First-principles data

OFR2 predicts that SrMgNi2Si2 (P-3m1) has an electronic DOS in a window of about ±0.2 eV centered on the Fermi energy of 0.454 states/eV per atom. r2SCAN meta-GGA gives SnGePb6 (Pmm2) (at 0.5 GPa) an electronic DOS in a window of about ±0.2 eV centered on the Fermi energy of 0.245 states/eV per atom. r2SCAN meta-GGA gives rock-salt InAs a V/N of 23 Å3/atom. Measurements on InAs (F-43m) find a volume of 27.79 Å³/atom (diffraction). PBEsol+DMFT gives cubic NbIr₂ (Fd3̄m, cubic) a maximum long-time d-shell magnetic moment in the paramagnetic phase of 0.158 μB, an instantaneous d-shell moment (maximum over sites) of 1.757 μB and a quasiparticle mass enhancement of 1.059. HSE06 hybrid DFT gives Sc2CrCo3 (R-3m) a bulk modulus K of 169 GPa. DFT (PBEsol) gives tetragonal Pt₄PdNi₅ (P4/mmm, tetragonal) a lowest optical-branch frequency at the BZ center (negative for an imaginary mode) of 49.70 cm^-1. CHGNet 0.3.0 (machine-learned potential) gives orthorhombic NiCu₃O₆ (Cmmm, orthorhombic) a bulk modulus K of 142 GPa. B1WC gives cubic ordered Ba₀.₇₅Sr₀.₂₅Po (Pm3̄m, cubic) a calculated lowest direct band-gap energy E_dir of 2.225 eV. r2SCAN+D3(BJ) predicts that C7H3F2N (P21/m) has a lattice parameter b of 7.484 Å, a c of 10.67 Å, a mass density of 1.575 g/cm³, an average nearest-neighbor distance ⟨d_NN⟩ of 1.197 Å and a β (conventional cell) of 93.01 °. PET-MAD-S 1.6 (machine-learned potential) predicts that tetragonal SrMgAg₅ (I4̄m2, tetragonal) (+1% biaxial (001) strain at constant perpendicular cell length) has an E_strain of 1.880 meV per atom and an average in-plane normal stress (+ tensile, − compressive) of 1.423 GPa. PET-OMAD-S+D3(BJ) (machine-learned potential) predicts that monoclinic ordered In₀.₅Ga₀.₅S₀.₂₅Se₀.₇₅ (Pm, monoclinic) has a bulk modulus K of 36 GPa. MACE-MPA-0 (machine-learned potential) gives monoclinic ZrGeSi₂O₈ (Pm, monoclinic) a formation energy of -2.6 eV/atom.